* rhombohedral In2Ga3Al2As7 (space group R3m): DFT-r2SCAN lattice constant a 4.097 Å, lattice constant c 70.46 Å, density 4.948 g/cm³, mean distance to the nearest neighbour 2.484 Å
* hexagonal TiSe (space group P63/mmc), uniaxial [0001] strain of +1%: PBEsol+D3(BJ) (remark: without LO-TO splitting) highest zone-center phonon frequency 288 cm⁻¹
* tetragonal La2Ru4ZnSn3 (space group P-4m2), fixed La2Ru4ZnGe3 cell: DFT-PBEsol lowest optical phonon at the zone centre (negative if imaginary) -79.65 cm⁻¹
* tetragonal MnPb2 (space group I4/mcm): optB86b-vdW density of states within about 0.2 eV of the Fermi level 0.701 states/eV per atom, largest spin moment on one atom 3.583 μB
* rhombohedral PtCoO2 (space group R-3m), +3% (10-10) biaxial strain: DFT-HSE06 lowest optical phonon at the zone centre (negative if imaginary) 163.5 cm⁻¹
* trigonal TiWP2 (space group P-3m1): DFT-r2SCAN formation energy -0.82 eV per atom
* monoclinic P2Se (space group P21/m): r2SCAN+D3(BJ) volume 21.0 Å³ per atom
* tetragonal ordered KNaS0.5Se0.5 (space group P4mm): DFT-HSE06 onset of strong absorption (10 per μm) 4.294 eV, reflectance at 589 nm 10.10 %, refractive index at 589 nm 1.932, extinction coefficient at 589 nm 0.000, refractive index at 193 nm 1.806, extinction coefficient at 193 nm 1.341
* orthorhombic ordered ZnS0.25Se0.5Te0.25 (space group Pmm2): DFT-HSE06 calculated band gap 2.10 eV
* tetragonal ordered Ge0.5Si0.5O2 (space group I41md), uniaxial [110] strain of -2%: DFT-HSE06 calculated smallest direct gap 5.389 eV
* D019 Fe3Sn (space group P63/mmc), uniaxial [1-100] strain of -0.5%: HSE12 net magnetic moment 2.23 μB per atom [experiment: Fe3Sn (P63/mmc): net moment 1.7 μB/atom (at 2 K, by SQUID magnetometry, on a single crystal)]
* cubic Ti3Ru (space group Pm-3n): PET-OMAD-S (machine-learned potential) (remark: doubtful: the cell is unstable against strain in DFT) longitudinal speed of sound in a polycrystal 4.938 km/s, transverse speed of sound in a polycrystal 1.460 km/s, elastic Debye temperature 200.0 K
* spinel MgV2O4, uniaxial [001] strain of -1.6%: SevenNet-0 (machine-learned potential) (remark: not the ground state) energy relative to the unstrained cell -0.010 meV/atom, uniaxial stress, positive in tension -0.127 GPa
* tetragonal CrFe2Pd2 (space group I4/mmm): DFT-PBEsol (remark: doubtful) net magnetic moment 0.68 μB per atom
* chalcopyrite CuBS2, +2.25% (100) biaxial strain: DFT-PBEsol calculated smallest direct gap 1.776 eV [experiment: unstrained CuBS2 (I-42d): band gap 3.61 eV (powder, UV-Vis diffuse reflectance)]
* orthorhombic ordered Ca4NBiTe0.5Se0.5 (space group Amm2): r2SCAN0 volume 25.8 Å³ per atom
* Ta3VCo2 (space group Fmm2): DFT-PBEsol calculated band gap 0.00 eV
* ScPdAs (space group Pnma): DFT-r2SCAN formation energy -1.23 eV per atom
* In2Al2As3P (space group Amm2): PET-OMAD-S (machine-learned potential) formation energy -0.32 eV per atom
* monoclinic ordered Au2Sn0.5Si0.5Bi2 (space group Pm), -0.75% (001) biaxial strain: PET-MAD-S 1.6 (machine-learned potential) lowest optical phonon at the zone centre (negative if imaginary) 15.66 cm⁻¹
* monoclinic Sn3Si3GeC3 (space group Cm): DFT-r2SCAN volume 17.0 Å³ per atom
* TiAuGa2 (space group P4/mmm): DFT-r2SCAN density 10.04 g/cm³, mean distance to the nearest neighbour 2.797 Å, lattice constant a 4.068 Å, lattice constant c 3.839 Å, mean distance from the Ga site to its 12 nearest neighbours 2.823 Å
* rhombohedral HfV2C2 (space group R-3m): DFT-PBEsol formation energy -0.61 eV per atom
* monoclinic BiO2 (space group C2/c), uniaxial [001] strain of +2%: DFT-r2SCAN lattice constant a 12.40 Å, lattice constant b 5.119 Å, lattice constant c 5.719 Å, density 9.196 g/cm³, mean distance to the nearest neighbour 2.110 Å, shortest distance from O to its first shell of neighbours 2.090 Å [experiment: BiO2 (C2/c): a = 12.367, b = 5.118, c = 5.567 Å (powder diffraction, on the paper's own axes)]